LAK predicts that zinc-blende mercury(II) telluride has a calculated band gap of 0.00 eV. When it is measured, the band gap is 0 eV (a semimetal, at an unstated temperature).
rev-vdW-DF2 predicts that MgCu2F12 (P-4m2, #115) (pressure: 2 GPa) has a calculated smallest direct gap of 0.262 eV.
PBEsol0 gives In4TeSeS2 (P1, #1) a calculated band gap of 2.00 eV.
GGA-PBEsol predicts that β-gallium sesquiselenide (Cc, #9) (+1% uniaxial strain parallel to [001]) has a volume of 24.6 Å³/atom. In experiments on unstrained Ga2Se3 (Cc), the volume is 24.56 Å³/atom (diffraction).
LDA gives Hg6S4SeTe (P3m1, #156) (-1% uniaxial strain parallel to [11-20]) a volume of 26.7 Å³/atom.
r²SCAN predicts that Mg2Ni (Fm-3m, #225) has a volume of 18.7 Å³/atom. Experimentally, Mg2Ni (P6222) has a volume of 17.25 Å³/atom (diffraction).
rev-vdW-DF2 gives Ge2PbSe2Te2 (C2/m) a volume of 29.7 Å³/atom.
r²SCAN predicts that GaBr2I (C2/m, #12) (cell parameters taken from ScBr2I) has a calculated smallest direct gap of 2.297 eV.
BEEF-vdW gives WNb3C2N2 (P3m1, #156) a formation energy of -0.60 eV/atom.
HSE predicts that Ti3PtAu2 (P4/mmm, #123) (cell parameters taken from Sc3PtAu2) has a density of states within about 0.2 eV of the Fermi level of 1.012 states/eV per atom.
r²SCAN predicts that Co2AuSn4 (R-3m) (at 2.5 GPa) has a volume of 18.9 Å³/atom.
r2SCAN+D3(BJ) gives C5H6N2O5 (P-1, #2) (pressure: 2 GPa) a hole mass (harmonic mean over directions) of 1.984 m_e.
LDA predicts that Hg2PoTe (P4/mmm, #123) (+3% uniaxial strain parallel to [110]) (remark: doubtful) has an energy relative to the unstrained cell of 8.806 meV/atom.
BEEF-vdW predicts that NiAgGa4 (P4/mmm) (-1% uniaxial strain along [001]) has a volume of 18.2 Å³/atom.
LAK gives Pb5S2SeTe2 (I4mm, #107) (biaxial ε∥ = +1.6%, (110) plane) an electron effective mass of 1.26 m_e.
PBEsol+D3 predicts that C6H14N2Te10 (P-1, #2) (-2.4% uniaxial strain parallel to [100]) has a calculated band gap of 0.57 eV.